With CAM-B3LYP, we obtain for MgZn7SSe7 (Cm, #8) a computed largest gap near EF of 5.407 eV and a computed electronic gap between occupied and empty levels of 5.407 eV.
Calculations on Zr replacing Lu in lithium lutetium palladium germanide (LiLuPdGe) (F-43m, #216) (on 1 of 8 sublattice sites) with optB88-vdW yield a computed largest gap near EF of 0.481 eV and a computed electronic gap between occupied and empty levels of 0.000 eV.
With DD-RSH-CAM, we obtain for a neutral Sb vacancy (3-fold site) in Sb3O4Cl (P2/c, #13) (supercell size: 32 atoms) (remark: doubtful) a computed largest gap near EF of 2.049 eV.
With OFR2, we obtain for a neutral Hg vacancy (site 1 of 2) in magnesium cadmium mercury telluride (MgCd2Hg2Te5) (Cm, #8) (supercell size: 30 atoms) a computed largest gap near EF of 0.751 eV and a computed electronic gap between occupied and empty levels of 0.000 eV.
Calculations on As replacing O (site 1 of 2) in ScAlO3 perovskite (Pnma, #62) (on 1 of 24 sublattice sites) with SOGGA11 yield a computed largest gap near EF of 2.090 eV and a computed electronic gap between occupied and empty levels of 0.298 eV.
With hybrid DFT (HSE06), we obtain for F replacing S (next to 4 Zn) in CdZn4S2Se3 (Imm2, #44) (on 1 of 6 sublattice sites) a computed largest gap near EF of 0.969 eV, a computed electronic gap between occupied and empty levels of 0.372 eV, a total magnetization of the cell of 1 μB and a largest atomic spin magnetic moment of 0.103 μB.
With r2SCAN0, we obtain for a neutral Cu-on-C antisite (site 1 of 3) in CuN3C3H4Cl (P-1) (24-atom cell) (remark: doubtful) a computed largest gap near EF of 2.499 eV.
Calculations on a neutral H vacancy (site 1 of 4) in Cs2NH5 (Cm, #8) (supercell size: 32 atoms) with RS-DDH yield a computed largest gap near EF of 2.768 eV, a computed electronic gap between occupied and empty levels of 2.098 eV, a total magnetization of the cell of 1 μB and a largest atomic spin magnetic moment of 0.028 μB.
With DD-r2SCANH, we obtain for S replacing Se in K2HgSeTe (P2_1/m, #11) (on 1 of 6 sublattice sites) a computed largest gap near EF of 2.088 eV and a computed electronic gap between occupied and empty levels of 2.088 eV.
Calculations on a neutral Te vacancy (site 7 of 7) in ScGeSb3Te7 (P3m1, #156) (supercell size: 36 atoms) with SCAN0 (remark: doubtful) yield a computed largest gap near EF of 0.383 eV, a computed electronic gap between occupied and empty levels of 0.000 eV, a total magnetization of the cell of 0.500 μB and a largest atomic spin magnetic moment of 0.084 μB.
Calculations on Sc substituting for V in InVO4 (Cmcm) (1 in 6) with SOGGA (remark: doubtful) yield a computed largest gap near EF of 2.683 eV.
Calculations on Zn2BiSbO6 (R-3, #148) with hybrid DFT (HSE06) yield a computed largest gap near EF of 3.504 eV and a computed electronic gap between occupied and empty levels of 3.504 eV.
Calculations on neutral antisite Al on the In sublattice in InAl5P2As4 (P3m1, #156) (supercell size: 48 atoms) with RS-DDH yield a computed largest gap near EF of 1.517 eV and a computed electronic gap between occupied and empty levels of 1.517 eV.
Calculations on Bi replacing Ti in potassium titanium sulfide (K2TiS3) (C2/c, #15) (on 1 of 4 sublattice sites) with hybrid DFT (HSE06) (remark: doubtful: a missing or small moment may come from starting with too little spin, or none) yield a computed largest gap near EF of 1.503 eV, a computed electronic gap between occupied and empty levels of 0.000 eV, a total magnetization of the cell of 0.000 μB and a largest atomic spin magnetic moment of 0.000 μB.
Calculations on WMoS2Te2 (R3m) with HISS yield a computed largest gap near EF of 0.692 eV and a computed electronic gap between occupied and empty levels of 0.692 eV.
With DFT (LDA), we obtain for CaMg2PAs (P3m1, #156) a computed largest gap near EF of 1.290 eV and a computed electronic gap between occupied and empty levels of 1.290 eV.
With r2SCAN+D3(BJ), we obtain for Cl replacing Se (6-fold site) in Sb2SeTe2 (P-1, #2) (on 1 of 6 sublattice sites) a computed largest gap near EF of 0.243 eV and a computed electronic gap between occupied and empty levels of 0.000 eV. Experiment gives undoped Sb2SeTe2 (alloy, R-3m) a band gap of 0.42 eV (98 K, FTIR).
Calculations on K2SnSeTe (P-1) with DD-PBE0 yield a computed largest gap near EF of 1.501 eV and a computed electronic gap between occupied and empty levels of 1.501 eV.
Calculations on Ag2CdGeS4 (Pmn21) with hybrid DFT (HSE06) yield a computed largest gap near EF of 1.796 eV and a computed electronic gap between occupied and empty levels of 1.796 eV. Experiment gives Ag2CdGeS4 (orthorhombic) a band gap of 2.32 eV.
With HSE12s, we obtain for a neutral As vacancy (site 3 of 5) in Ga4BAs5 (R3m, #160) (supercell size: 70 atoms) a computed largest gap near EF of 0.521 eV, a total magnetization of the cell of 1 μB and a largest atomic spin magnetic moment of 0.181 μB.
Calculations on neutral antisite P on the Ga sublattice in gallium aluminum phosphide (Ga3Al4P7) (R3, #146) (supercell size: 28 atoms) with DFT (r2SCAN) yield a computed largest gap near EF of 1.240 eV and a computed electronic gap between occupied and empty levels of 0.327 eV.
With hybrid DFT (HSE06), we obtain for Zn8S3Se5 (R3m) a computed largest gap near EF of 2.528 eV and a computed electronic gap between occupied and empty levels of 2.528 eV.
With DFT (r2SCAN), we obtain for a neutral S vacancy (site 3 of 8) in beryllium lead zinc sulfide (BePbZn6S8) (Cm, #8) (supercell size: 32 atoms) a computed largest gap near EF of 1.059 eV and a computed electronic gap between occupied and empty levels of 0.323 eV.
With DFT (r2SCAN), we obtain for potassium selenide (KSe) (P-62m, #189) a computed largest gap near EF of 1.059 eV and a computed electronic gap between occupied and empty levels of 1.059 eV.